DFT results

| Formula | Symmetry | System | Theory | Remark | V/N [A^3/atom] | lab value |
|---|---|---|---|---|---|---|
| tetragonal O6Pb2SnTi | P4/mmm | under 15 GPa pressure | PET-MAD-S 1.6 (machine-learned potential) | - | 12.0 | - |
| monoclinic AlB3N4 | Pm | - | GFN1-xTB (tight binding) | - | 8.0 | - |
| tetragonal Mg2N4SiSn | I-4 | +0.75% [100] uniaxial strain | PET-OMat-S+D3(BJ) (machine-learned potential) | - | 12.2 | - |
| cubic Cl3Fe | Pm-3m | - | GGA-PBE | - | 26.8 | Cl3Fe (R-3): volume = 23.12 Å³/atom (diffraction) |
| hexagonal MoSe4W | P-6m2 | - | optB88-vdW | - | 21.4 | - |
| TaNbRu5Co | Immm | - | MACE-MPA-0 (machine-learned potential) | - | 14.5 | - |
| rhombohedral O3SnZn | R32 | under 5 GPa pressure | LDA+U | - | 10.8 | - |
| rhombohedral C5NbTa2Ti2 | R3m | -1% biaxial strain parallel to (0001) | PET-MAD-S 1.6 (machine-learned potential) | - | 10.7 | - |
| CdNTe3 | C2/m | - | PBE+D3(BJ) | - | 24.5 | - |
| O3SiZn ilmenite | - | under 4.5 GPa pressure | GGA-PBEsol | - | 8.9 | O3SiZn (C2/c) at ambient pressure: volume = 11.05 Å³/atom (diffraction) |
| YGe3 | Cmcm | -2% biaxial strain in the (001) plane | GGA-PBEsol | - | 19.5 | - |
| orthorhombic Ge3Si | Pmn2_1 | +1.5% [001] uniaxial strain | GFN1-xTB (tight binding) | - | 23.9 | - |
| cubic CsF3Pb | Pm-3m | - | MACE-MPA-0 (machine-learned potential) | - | 23.7 | volume = 21.77 Å³/atom (diffraction) |
| monoclinic CdPd2Pt | C2/m | +1.5% biaxial strain parallel to (100) | PET-MAD-S 1.6 (machine-learned potential) | - | 16.3 | - |
| rhombohedral C3Pb2Si3Sn2 | R3m | under 12 GPa pressure | GGA-PBEsol | - | 16.5 | - |
| B2 TaRu | Pm-3m | - | GGA-PBEsol | - | 15.5 | volume = 16.19 Å³/atom (diffraction) |
| tetragonal CoNi2Si6 | I4/mmm | - | PET-OMAD-S (machine-learned potential) | - | 12.8 | - |
| BaTiSb2 | I4/mmm | - | GGA-PBE | - | 31.3 | - |
| orthorhombic AlInN6Sc3Y | Pmm2 | +0.8% [100] uniaxial strain | GGA-PBEsol | - | 11.7 | - |
| kyanite (Al2O5Si) | P-1 | - | GGA-PBEsol | - | 9.2 | volume = 9.19 Å³/atom (diffraction) |
| rhombohedral HgSeTeZn | R3m | -4.5% biaxial strain parallel to (10-10) | GGA-PBEsol | - | 27.1 | - |
| monoclinic MoO6W | P2_1/m | -1.5% biaxial strain parallel to (001) | GGA-PBEsol | - | 13.7 | - |
| trigonal GaInN2 | P3m1 | -0.75% biaxial strain parallel to (0001) | r²SCAN | - | 13.4 | - |
| AuBr | F-43m | - | RPBE+D3 | - | 30.3 | AuBr (I41/amd): volume = 27.85 Å³/atom (diffraction) |
| tetragonal rutile O2V | - | +1% biaxial strain parallel to (001) | GGA-PBEsol | doubtful | 9.7 | unstrained O2V (P42/mnm): volume = 9.77 Å³/atom (diffraction) |
| trigonal Al2NP | P3m1 | - | GGA-PBE | - | 15.3 | - |
| β-N2SZr2 | - | +1.5% [1-100] uniaxial strain | r²SCAN | - | 14.7 | unstrained N2SZr2 (P63/mmc): volume = 14.47 Å³/atom (diffraction) |
| Y2GeSiO7 | Cm | +1% biaxial strain in the (010) plane | SevenNet-l3i5 (machine-learned potential) | - | 14.1 | - |
| face-centered cubic Ni | - | - | r²SCAN | - | 10.5 | volume = 10.94 Å³/atom (293 K, diffraction) |
| RuAl2 | I4/mmm | -0.5% uniaxial strain along [100] | GGA-PBE | - | 14.0 | - |
| fluorite CdF2 | Fm-3m | +0.8% biaxial strain in the (111) plane | GGA-PBE | - | 13.9 | unstrained CdF2 (Fm-3m): volume = 13.03 Å³/atom (diffraction) |
| rhombohedral CGePb2 | R3m | - | r²SCAN | - | 25.2 | - |